{"formula": "AlIrRuTi", "sg": "#99", "xc": "PBE", "volume [Å³ per atom]": 14}
{"formula": "Sr2NbTiO6", "sg": "P4/mmm", "case": "+2% uniaxial strain along [001]", "xc": "PET-OMAD-S (machine-learned potential)", "volume [Å³ per atom]": 13}
{"formula": "NbC", "sg": "#216", "case": "-0.75% [111] uniaxial strain", "xc": "PET-OMat-S (machine-learned potential)", "volume [Å³ per atom]": 14, "experiment": "unstrained NbC (Fm-3m): volume = 11.16 Å³/atom (diffraction)"}
{"formula": "C15 ScAl2", "sg": "Fd-3m", "xc": "r²SCAN", "volume [Å³ per atom]": 18}